With r²SCAN+rVV10, we obtain for YZn10Al2 [Immm] an average volume per atom of 15.1 Å³ per atom.
With r2SCAN meta-GGA, we obtain for tetragonal lithium lanthanum tin arsenide (LiLaSnAs) [#129] an average volume per atom of 24.4 Å³ per atom.
With r²SCAN+rVV10, we obtain for hexagonal silver molybdenum telluride (AgMo3Te3) [#176] an average volume per atom of 25.4 Å³ per atom.
With r2SCAN meta-GGA, we obtain for orthorhombic molybdenum carbide (Mo3C2) [#31] an average volume per atom of 11.7 Å³ per atom.
Calculations on tetragonal ruthenium aluminum silicide (Ru3Al2Si2) [#139] with r2SCAN meta-GGA yield an average volume per atom of 12.9 Å³ per atom.
Calculations on trigonal GeLaO6Ta [#149] with r2SCAN meta-GGA yield an average volume per atom of 13.2 Å³ per atom.
Calculations on orthorhombic magnesium platinum tin germanide (Mg3Pt3Sn2Ge) [#44] with r2SCAN meta-GGA yield an average volume per atom of 20.0 Å³ per atom.
Calculations on NeP2 [P63/mmc] with r²SCAN+D4 yield an average volume per atom of 22.7 Å³ per atom.
With r²SCAN+rVV10, we obtain for AuSi3P3 [R3m] an average volume per atom of 20.0 Å³ per atom.
With r2SCAN meta-GGA, we obtain for tetragonal Zr-Zn compound Zr3Zn [#123] an average volume per atom of 21.0 Å³ per atom.
With r²SCAN+rVV10, we obtain for monoclinic Cl4IrNbO2 [#12] an average volume per atom of 20.5 Å³ per atom.
With r²SCAN+rVV10, we obtain for orthorhombic sodium mercury selenide (Na2HgSe2) [#72] an average volume per atom of 25.7 Å³ per atom.
Calculations on orthorhombic lithium radium iodide (LiRaI3) [#63] with r²SCAN+rVV10 yield an average volume per atom of 37.4 Å³ per atom.
Experiment gives AuTi3 (Pm-3n) a volume of 16.54 Å³/atom (diffraction). With r2SCAN meta-GGA, we obtain for beta-AuTi3 [#223] an average volume per atom of 16.4 Å³ per atom.
Calculations on triclinic Cl2Re3Se4Tl [#2] with r²SCAN+rVV10 yield an average volume per atom of 23.6 Å³ per atom.
With r2SCAN meta-GGA, we obtain for tetragonal Ba4O9P2Ti5 [#123] an average volume per atom of 15.0 Å³ per atom.
In the lab, La3GaBr3 (Pm-3m) shows a volume of 32.03 Å³/atom (diffraction). With r²SCAN+rVV10, we obtain for La3GaBr3 [Pm-3m] an average volume per atom of 32.5 Å³ per atom.
With r²SCAN+rVV10, we obtain for CaGe2Br6 [P-31m] an average volume per atom of 30.1 Å³ per atom.
Calculations on Li2NiAl3 [P4/mmm] with DFT (PBE) yield an average volume per atom of 13.9 Å³ per atom.
With r2SCAN meta-GGA, we obtain for triclinic Hg2O8Te2W [#2] an average volume per atom of 18.9 Å³ per atom.
With r2SCAN meta-GGA, we obtain for MAX-phase AlCHf2 an average volume per atom of 16.5 Å³ per atom.
With r2SCAN meta-GGA, we obtain for tetragonal K-Hg compound KHg4 [#139] an average volume per atom of 30.4 Å³ per atom.
Calculations on monoclinic Ca2O8Te3 [#15] with HSE06 hybrid DFT yield an average volume per atom of 18.8 Å³ per atom.
Calculations on tetragonal yttrium scandium sulfide (YScS2) [#141] with DFT (PBEsol) yield an average volume per atom of 18.8 Å³ per atom.